Computed values

Pt2 Si2 Y1 (space group I4/mmm, No. 139) was studied in LDA, where its calculated band gap equals 0.00 eV. Experiment gives Pt2 Si2 Y1 (P4/nmm) a band gap of 0 eV (a metal, no gap).
Ag3 Pt1 Zn4 (space group P4/mmm, No. 123) was studied in SevenNet-l3i5 (machine-learned potential), where its volume equals 16.0 Å³ per atom.
Within LDA, NbMo (space group Pm-3m) is found to have a bulk modulus of 243 GPa.
Co2 V1 Zn1 (space group P4/mmm, No. 123) (+4.5% [110]/[001] shear strain) was studied in HSE06 (remark: without LO-TO splitting), where its highest zone-center phonon frequency equals 281 cm⁻¹.
Au1 Ga1 La1 Zn2 (space group Imm2, No. 44) was studied in PBEsol+SOC, where its density of states within about 0.2 eV of the Fermi level equals 0.591 states/eV per atom.
Within MACE-MPA-0+D3(BJ) (machine-learned potential), LaGa2Cu3O6 (space group C2/m) is found to have a shear modulus (Hill average) of 41.90 GPa, a Young's modulus (Hill average) of 112.7 GPa, a highest zone-centre vibration of the computed cell of 698.6 cm⁻¹, a Poisson's ratio (Hill average) of 0.345, a longitudinal speed of sound in a polycrystal of 5.448 km/s and a transverse speed of sound in a polycrystal of 2.647 km/s.
Ge1 Hf2 Sb3 (space group P-4m2, No. 115) was studied in r2SCAN, where its volume equals 22.3 Å³ per atom.
Within PBEsol, C1 Ge3 (space group R3m, No. 160) is found to have a volume of 17.1 Å³ per atom.